Crystal	Space group	System	measured	Functional	Remark	Computed Eg (direct) [eV]
trigonal ordered Al0.5Ga0.5N	P3m1	-	-	HSE06 hybrid DFT	-	4.007
trigonal ordered MoS1.5Te0.5	P3m1	uniaxially strained by -0.75% along [0001]	-	B3LYP	-	1.763
GeBi4Te7	P-3m1	-1% uniaxial strain along [0001]	unstrained GeBi4Te7 (layered, alternating Bi2Te3 quintuple and GeBi2Te4 septuple layers, PbBi4Te7 type, P-3m1): band gap 0.17 eV (single crystal, 23 K, ARPES)	HSE06 hybrid DFT	-	0.673
cubic barium stannate	Pm-3m	-	smallest direct gap 3.57 eV (cubic perovskite, single crystal, 300 K, STEM-EELS)	HSE06@PBE	-	2.509
tetragonal ruthenium sesquisilicide	-	uniaxially strained by -4.5% along [001], zero transverse strain	unstrained Ru2Si3 (high-temperature, P-4c2): band gap 0.44 eV (thermal gap)	HSE06@PBE	-	0.669
monoclinic Y4S5O	Cm	in the La4S5O lattice	-	GGA-PBE	-	2.302
monoclinic tin tetrachloride (SnCl4)	P2/c	-	-	PBE0@PBE	-	4.369
orthorhombic germanium monosulfide	Pnma	-	smallest direct gap 1.7 eV (single crystal, 20 K, photoreflectance)	optB88-vdW	-	1.405
trigonal ordered MgS0.5Te0.5	P3m1	-	-	HSEsol	-	2.352
trigonal Mg3S2Se	P-3m1	-1% biaxial strain parallel to (11-20)	-	PW91	-	3.157
CsKH2F4	I422	+2.4% biaxial strain in the (001) plane, other dimensions held	-	HSE06@PBE	-	8.592
SnSi3	P-4m2	+3.6% shear strain between [100] and [001]	-	LDA (VWN)	doubtful: the gap is so narrow that the bands may be crossed or inverted	0.399